Calculated properties

Ge2Y2Te5 (P-3m1), biaxially strained by +0.75% in the (0001) plane / rVV10 / unit-cell edge length a: 4.397 Å / c lattice constant: 17.46 Å / calculated density: 5.458 g/cm^3 / average nearest-neighbor distance ⟨dNN⟩: 3.039 Å / minimum first-shell distance around Y: 3.000 Å / maximum distance from Y to its first-shell neighbors: 3.258 Å
TiLaSi2 (Pmn21), biaxially strained by -0.5% in the (001) plane / GGA-PBE / unit-cell edge length a: 3.752 Å / b: 7.721 Å / c lattice constant: 5.440 Å / calculated density: 5.119 g/cm^3 / average nearest-neighbor distance ⟨dNN⟩: 2.631 Å / minimum first-shell distance around La: 2.984 Å
AlH3 (R-3c), -1% strain applied along the [0001] axis / GGA-PBE (remark: doubtful) / unit-cell edge length a: 4.488 Å; vs lab value: unstrained AlH3 (R-3c): a = 4.449, c = 11.804 Å (powder)
NiCoSrBaO5 (Pmmm), pressurized to 8 GPa / GGA-PBE / unit-cell edge length a: 3.698 Å / b: 5.456 Å / c lattice constant: 5.489 Å / calculated density: 6.336 g/cm^3 / average nearest-neighbor distance ⟨dNN⟩: 2.033 Å / minimum first-shell distance around Ba: 2.715 Å